DFT (PBEsol) gives Au8Cd3 (space group C2/m) (on the lattice of Au8Ag3) a bulk modulus of 179 GPa.
r²SCAN+D3(BJ) gives orthorhombic Zr2WVS8 (space group Pmm2) a density of states within about 0.4 eV of the Fermi level of 0.430 states/eV per atom, a spin polarisation near the Fermi level of 30.77 % and a largest spin moment on one atom of 1.084 μB.
r2SCAN meta-GGA predicts that monoclinic V2MoGe2Si4 (space group C2) (at 6 GPa) (remark: doubtful: two programs disagree under PBEsol) has an extinction coefficient at 589 nm of 2.412.
r2SCAN meta-GGA gives monoclinic Si (silicon) (space group C2/m) (remark: without LO-TO splitting) a highest zone-center phonon of 542 cm⁻¹. Experiment gives Si (diamond cubic, Fd-3m) a highest zone-centre phonon of 520.4 cm⁻¹ (Raman spectroscopy).
r2SCAN meta-GGA gives cubic NbN (niobium nitride) (space group Fm-3m) (on the lattice of HfN) a bulk modulus of 228 GPa. When unstrained NbN (Fm-3m) is measured, the bulk modulus is 292 GPa (single crystal, from measured single-crystal elastic constants).
LDA+U gives orthorhombic Sc2MnTeO8 (space group Cmmm) (spins ferromagnetic) a largest spin moment on one atom of 2.803 μB.
r2SCAN meta-GGA predicts that tetragonal Ti4VGe3 (space group I4/mcm) (-2.4% uniaxial strain along [110]) has a mean transverse strain of 0.531 %.
SevenNet-l3i5 (machine-learned potential) predicts that orthorhombic Ba2SrZr3O9 (space group Cmm2) has a lowest optical phonon at the zone centre (negative if imaginary) of -42.66 cm⁻¹.
HSE06 hybrid DFT gives tetragonal ordered SnS0.2Se0.6Te0.2 (space group I4mm) (+2% uniaxial strain along [001], other dimensions held) a calculated band gap of 0.27 eV.
PET-OMat-S+D3(BJ) (machine-learned potential) predicts that hexagonal ordered GaTe0.5Se0.5 (space group P63mc) (-0.8% biaxial strain in the (0001) plane) (remark: without LO-TO splitting) has a highest zone-center phonon of 289 cm⁻¹.
r²SCAN+D3(BJ) predicts that beta-indium monoselenide (-1% biaxial strain in the (0001) plane) (remark: without LO-TO splitting) has a highest zone-center phonon of 233 cm⁻¹. In the lab, unstrained InSe (P63/mmc) shows a highest zone-centre phonon of 227 cm⁻¹ (micro-Raman at room temperature).
DFT (PBEsol) predicts that cubic Ca6Bi2O (space group Fm-3m) (remark: without LO-TO splitting) has a highest zone-center phonon of 278 cm⁻¹.
BLYP gives monoclinic Co2AgNi5 (space group P2) (+1.5% biaxial strain in the (001) plane) a density of states within about 0.2 eV of the Fermi level of 1.269 states/eV per atom, a spin polarisation near the Fermi level of -75.31 % and a largest spin moment on one atom of 1.695 μB.
DFT (PBEsol) predicts that orthorhombic Sc3Mn2IrSnGe2 (space group Amm2) (+4.5% uniaxial strain along [010]) has a density of states within about 0.2 eV of the Fermi level of 0.709 states/eV per atom, a spin polarisation near the Fermi level of -25.06 %, a largest spin moment on one atom of 2.852 μB, an energy relative to the unstrained cell of 10.58 meV/atom and a uniaxial stress, positive in tension of 4.334 GPa.
HSE06 hybrid DFT predicts that Sc2Ag2Cu2InSn (space group P-4m2) (remark: without LO-TO splitting) has a highest zone-center phonon of 228 cm⁻¹.
DFT (PBEsol) predicts that trigonal LaZrSbO6 (space group P312) has an elastic constant C33 of 145.1 GPa, an elastic constant C44 of 57.05 GPa, a Poisson's ratio (Hill average) of 0.325, a longitudinal speed of sound in a polycrystal of 5.983 km/s, a transverse speed of sound in a polycrystal of 3.047 km/s and an elastic Debye temperature of 418.1 K.